columbite titanium dioxide, -1.5% biaxial strain in the (001) plane by HSEsol => calculated smallest direct gap 4.053 eV [experiment: unstrained TiO2 (anatase, I41/amd): smallest direct gap = 3.5 eV]
orthorhombic CSi11 (Pmm2, #25) by GFN1-xTB (tight binding) (remark: doubtful: so small a gap may close between the k-points) => calculated band gap 0.02 eV
rhombohedral Au4BeSe6 (R-3m, #166) by RPBE+D3 => calculated band gap 0.00 eV
monoclinic Na6Sn2Zn (C2/m, #12) by LDA => volume 26.0 Å³ per atom [experiment: volume = 28.26 Å³/atom (293 K, diffraction)]